Calculated properties

We ran DFT (r2SCAN) on MoFe3B4 [Pmmn] (remark: the magnetic order is undecided) and found that its maximum local moment m_max is 2.14 Bohr magnetons, its J_s is 0.00 T, its Fermi-level spin polarization magnitude is 0.00 % and its E(lowest non-FM order) − E(FM) is -2 meV per magnetic atom.
We ran DFT (r2SCAN) on CaLa3Ni4 [P3m1] (remark: the magnetic order is undecided) and found that its maximum local moment m_max is 0.29 Bohr magnetons, its J_s is 0.03 T, its Fermi-level spin polarization magnitude is 0.00 % and its E(lowest non-FM order) − E(FM) is 0.0 meV per magnetic atom.
When FeVSi2O6 [C2/c] is calculated with r2SCAN+U, the maximum local moment m_max is 3.37 Bohr magnetons, the J_s is 0.00 T and the E(lowest non-FM order) − E(FM) is -85 meV per magnetic atom.
We ran DFT (r2SCAN) on Mn3Al2B2 [Cmmm] and found that its maximum local moment m_max is 2.97 Bohr magnetons, its J_s is 0.00 T, its Fermi-level spin polarization magnitude is 0.00 % and its E(lowest non-FM order) − E(FM) is -45 meV per magnetic atom.
We ran DFT (r2SCAN) on Sc24Mg8B32F3 [P3m1] (remark: the magnetic order is undecided) and found that its maximum local moment m_max is 0.11 Bohr magnetons and its Fermi-level spin polarization magnitude is 4 %.
As measured, Fe2AlB2 (orthorhombic Fe2AlB2 type, Cmmm) has an ordered moment of 1 μB (powder, for Fe, magnetometry) and a saturation moment per atom of 0.5 μB (powder, SQUID magnetometry). When Fe2AlB2 [Pbam] is calculated with DFT (r2SCAN), the maximum local moment m_max is 1.59 Bohr magnetons, the J_s is 0.78 T, the Fermi-level spin polarization magnitude is 84 % and the E(lowest non-FM order) − E(FM) is 14 meV per magnetic atom.
When NaLa10Ni2Ru8Si8O [Amm2] is calculated with DFT (r2SCAN) (remark: the magnetic order is undecided), the maximum local moment m_max is 0.06 Bohr magnetons, the J_s is 0.01 T and the Fermi-level spin polarization magnitude is 2 %.
When Rb2GdScO4 [P2/m] is calculated with r2SCAN+rVV10, the maximum local moment m_max is 6.85 Bohr magnetons, the J_s is 0.00 T and the E(lowest non-FM order) − E(FM) is -2 meV per magnetic atom.
Measurements on CoPt (P4/mmm) find an ordered moment of 1.7 μB (for Co, on a powder) and a net moment of 1.2 μB/atom. We ran DFT (r2SCAN) on L10 CoPt and found that its maximum local moment m_max is 2.20 Bohr magnetons, its J_s is 1.07 T, its Fermi-level spin polarization magnitude is 59 % and its E(lowest non-FM order) − E(FM) is 25 meV per magnetic atom.
We ran r2SCAN+U on K2VO(P2O7) [P4bm] (remark: the magnetic order is undecided) and found that its maximum local moment m_max is 0.71 Bohr magnetons, its J_s is 0.00 T and its E(lowest non-FM order) − E(FM) is -1 meV per magnetic atom.
We ran DFT (r2SCAN) on CoPdPt [R3m] and found that its maximum local moment m_max is 2.27 Bohr magnetons, its J_s is 0.77 T, its Fermi-level spin polarization magnitude is 63 % and its E(lowest non-FM order) − E(FM) is 7.3 meV per magnetic atom.
We ran r2SCAN+rVV10 on Ti4Nb2AgHg [Pmmm] (remark: the magnetic order is undecided) and found that its maximum local moment m_max is 0.34 Bohr magnetons, its J_s is 0.00 T, its Fermi-level spin polarization magnitude is 0.00 % and its E(lowest non-FM order) − E(FM) is -4 meV per magnetic atom.
We ran DFT (r2SCAN) on NiPt4 [R-3m] (remark: the magnetic order is undecided) and found that its maximum local moment m_max is 1.12 Bohr magnetons, its J_s is 0.00 T, its Fermi-level spin polarization magnitude is 0.00 % and its E(lowest non-FM order) − E(FM) is -1 meV per magnetic atom.
We ran r2SCAN+U on Li4CoFe3O8 [Pmma] and found that its maximum local moment m_max is 4.00 Bohr magnetons, its J_s is 1.53 T and its E(lowest non-FM order) − E(FM) is 1 meV per magnetic atom.
When Ti8Ru13Ge7 [Cm] is calculated with DFT (r2SCAN) (remark: the magnetic order is undecided), the maximum local moment m_max is 1.08 Bohr magnetons, the J_s is 0.00 T, the Fermi-level spin polarization magnitude is 0.00 % and the E(lowest non-FM order) − E(FM) is -4 meV per magnetic atom.
When NiAl2O [P-4m2] is calculated with DFT (r2SCAN), the maximum local moment m_max is 0.08 Bohr magnetons, the J_s is 0.01 T, the Fermi-level spin polarization magnitude is 26 % and the E(lowest non-FM order) − E(FM) is 4.8 meV per magnetic atom.